First-principles data

AuAsO4 (1 0 0) surface (space group I-4, tetragonal), 9.0 Å thin film by HSE06 -> theoretical smallest direct gap 3.396 eV
KSnF3 (space group R-3), (10-11) surface, 21.4 Å film by r2SCAN -> theoretical smallest direct gap 4.038 eV
RbK4F5, thin film exposing the (110) face, ~11 Å thick ({321} of the parent cubic lattice) by HSE06 -> theoretical smallest direct gap 5.935 eV
TaMnFeSn (space group F-43m) by HISS -> theoretical smallest direct gap 2.818 eV
silicon disulfide (0 1 0) surface (space group Pna21, orthorhombic), 11.6 Å thin film by PBEsol -> theoretical smallest direct gap 2.551 eV
Na2CdSTe (space group P3m1, trigonal) by N12-SX -> theoretical smallest direct gap 2.236 eV
aragonite calcium carbonate (0 0 1) surface, 11.9 Å thin film by HSE06 -> theoretical smallest direct gap 5.516 eV
Mg2Si (space group Pnma), (001) surface, 4.0 Å film by HSE06 -> theoretical smallest direct gap 0.311 eV; vs experiment: bulk Mg2Si (Fm-3m): smallest direct gap 2.17 eV (roughly, at 77 K, by reflectivity)
Rb2Au2SeTe (0 1 0) surface (space group Amm2, orthorhombic), 10.5 Å thin film by r2SCAN (remark: doubtful: the cells may differ in a second way, such as a distortion that only some of them made, so their differences needn't come from the stated change) -> theoretical smallest direct gap 2.054 eV
Bi2Sb2Se3Te3 (space group P2/m, monoclinic), ultrathin sheet, 1-layer by HSE06+D3 -> theoretical smallest direct gap 1.150 eV
Ba2Cu2O3, thin film exposing the (100) face, approximately 13 Å thick, indexed in the ordered unit cell, with Ca on the outermost Ba sites by SG4 -> theoretical smallest direct gap 1.551 eV
CdHg4S2Se3 (space group Imm2), (100) surface, 8.5 Å film by BEEF-vdW -> theoretical smallest direct gap 0.751 eV
BaTlSb (10-10) surface (space group P63mc, hexagonal), 8.4 Å thin film by PBEsol -> theoretical smallest direct gap 0.466 eV
Rb3RhH6 (space group Fm-3m, cubic) by PBEsol -> theoretical smallest direct gap 2.987 eV
GaAlBAs3 (space group Cm, monoclinic) by sX-LDA -> theoretical smallest direct gap 1.397 eV
orthorhombic LaYO3 (space group Pnma), (001) surface, 5.8 Å film by r²SCAN+D3(BJ)-ATM -> theoretical smallest direct gap 3.674 eV
silicon (1 1 0) surface (space group Ia-3, cubic), hydrogen-terminated film, 7.0 Å thick by LDA -> theoretical smallest direct gap 1.008 eV; vs experiment: bulk Si (Ia-3): band gap 0.03 eV (far-infrared transmission)
Cs2K2CdP2 (space group R-3m) by LDA -> theoretical smallest direct gap 0.749 eV
PbBiO2Cl (space group Cmcm, orthorhombic) by HSEsol -> theoretical smallest direct gap 3.085 eV; vs experiment: optical gap 2.45 eV (at an unstated temperature, by diffuse reflectance, on a powder)
pyrite-type magnesium peroxide (1 1 0) surface, 3.4 Å thin film by HISS -> theoretical smallest direct gap 6.101 eV; vs experiment: MgO2 (Pa-3): optical gap 4.41 eV (nanostructure, UV-Vis absorption)
In3Ga2P4Sb (0 1 0) surface (space group Cm, monoclinic), 8.2 Å thin film by HISS -> theoretical smallest direct gap 2.058 eV
GaAl3P2Sb2 (space group Cm) by HSE06 -> theoretical smallest direct gap 1.416 eV, hole mass (harmonic mean over directions) 0.233 m_e
Ag2CdI4 (space group I-42m), (101) surface, 22.7 Å film by r2SCAN -> theoretical smallest direct gap 2.454 eV
InAl3PAs3 (11-20) surface (space group R3m, rhombohedral), 8.1 Å thin film by PBEsol -> theoretical smallest direct gap 1.473 eV
tungsten(VI) dichloride dioxide (space group Cc, monoclinic) by HSE12s -> theoretical smallest direct gap 3.253 eV; vs experiment: band gap 2.8 eV (UV-vis diffuse reflectance)
InGa3PSb3 (space group P1), (010) surface, 10.7 Å film by HSE06 -> theoretical smallest direct gap 1.204 eV
Al5P2AsSb2 (space group Imm2), (100) surface, 4.1 Å film by TASK -> theoretical smallest direct gap 2.815 eV
BaScCuSe3 (0 1 0) surface (space group P21/m, monoclinic), 8.0 Å thin film by PBEsol -> theoretical smallest direct gap 1.565 eV
copper(III) oxide (1 1 0) surface (space group Fdd2, orthorhombic), 11.2 Å thin film by HSE06 -> theoretical smallest direct gap 0.919 eV
MgBi2Te4 (space group R-3m, rhombohedral) by GAM -> theoretical smallest direct gap 0.764 eV
CsKZn2As2 (11-20) surface (space group P-3m1, trigonal), 8.4 Å thin film by HSE06 -> theoretical smallest direct gap 1.717 eV
Cs2BaCd2O4 (0 1 0) surface (space group C2/m, monoclinic), 4.0 Å thin film by HSE06 -> theoretical smallest direct gap 2.701 eV